Calculated properties

| compound | symmetry | case | theory | remark | result | experiment |
|---|---|---|---|---|---|---|
| InGa2BP4 | Amm2 | - | hybrid DFT (HSE06) | - | G_VRH 56.16 GPa; E_Hill 138.9 GPa; νH 0.236; calculated Vickers hardness (empirical relation) 8.481 GPa; longitudinal sound speed in the polycrystalline material 6.233 km/s; vt (polycrystal) 3.662 km/s | - |
| orthorhombic ScZr₂Co | Pnma, No. 62 | - | DFT (PBEsol) | - | average volume per atom 19 Å³ per atom | - |
| Sn7Ge9 | P3m1 | neutral Sn vacancy (site 7 of 7), 48-atom cell, Ge-rich | TPSS | doubtful: it includes the strain energy of another functional's geometry | formation energy 1.3 eV | - |
| monoclinic InGaAlN₃ | Cc, No. 9 | Cd_In defect, on 1 of 6 sublattice sites | DFT (r2SCAN) | - | a 9.850 Å; cell length b 5.668 Å; lattice constant c 5.277 Å; ⟨dNN⟩ (dopant site, 4-fold coordination) 2.249 Å; relative change in volume per atom 0.318 % | - |
| orthorhombic SrAl₂O₄ | Ama2, No. 40 | - | B1WC | - | calculated largest eigenvalue gap in the neighborhood of the Fermi level 5.365 eV; calculated highest occupied to lowest unoccupied eigenvalue gap 5.365 eV | SrAl2O4 (P21): optical gap 6.5 eV (onset of fundamental absorption in VUV spectra) |
| ScZrN2 | P4/mmm | (110) surface, 9.0 Å film | PET-OMat-S (machine-learned potential) | - | surface energy 1.2 J m⁻² | - |
| orthorhombic MgSc₆Cu₅ | Cmmm, No. 65 | (010) surface plane, film 20.8 angstroms in thickness | DFT (r2SCAN) | - | avg. NN distance rNN 2.732 Å; geometric slab thickness excluding atomic radii 18.87 Å; closest atom–atom distance 2.654 Å | - |
| tetragonal TiRuAl₅ | P4/mmm, No. 123 | - | hybrid DFT (HSE06) | - | average DOS within approximately ±0.4 eV of the Fermi level 0.322 states/eV per atom | - |
| Ta3WMo2 | - | (100) film, about 9 Å thick (on the ordered crystal's own axes), with Nb for the outermost Mo | DFT (PBEsol) | - | vacuum work function 4.9 eV | - |
| HfZr2S3Se3 | - | neutral S vacancy (next to 1 Hf and 2 Zr) in a sheet, 27-atom cell | DFT (PBEsol) | doubtful | vacuum work function 5.0 eV | - |
| Cs2AgBiBr6 | Fm-3m | Mg substituting for Bi, 1 in 4 | DFT (r2SCAN) | - | calculated largest eigenvalue gap in the neighborhood of the Fermi level 1.573 eV; calculated highest occupied to lowest unoccupied eigenvalue gap 0.000 eV | undoped Cs2AgBiBr6 (double perovskite, Fm-3m): band gap 1.9 eV |
| CaMgY2 | - | (110) film, about 8 Å thick (on the ordered crystal's own axes), with Sr for the outermost Ca | DFT (r2SCAN) | - | average DOS within approximately ±0.2 eV of the Fermi level 1.434 states/eV per atom | - |
| Hf2TiS2Se4 | P3m1 | - | rev-vdW-DF2 | - | average DOS within approximately ±0.4 eV of the Fermi level 0.197 states/eV per atom | - |
| Sc4Ir2Pt | R-3m | (10-11) surface, 7.7 Å film | DFT (r2SCAN) | - | surface energy 1.8 J m⁻² | - |
| La2FeAlO6 | C2/m | Mn substituting for Fe, 1 in 4 | DD-r2SCANH | not the ground state | calculated largest eigenvalue gap in the neighborhood of the Fermi level 2.860 eV; calculated highest occupied to lowest unoccupied eigenvalue gap 2.860 eV; total spin moment per cell 19 Bohr magnetons; highest spin moment of any atom 4.167 Bohr magnetons | - |
| tetragonal Fe₄Ni₃Pt₃Cu₂ | I4/mmm, No. 139 | - | DFT (r2SCAN) | - | total magnetic moment per atom 1.2 μB/atom | - |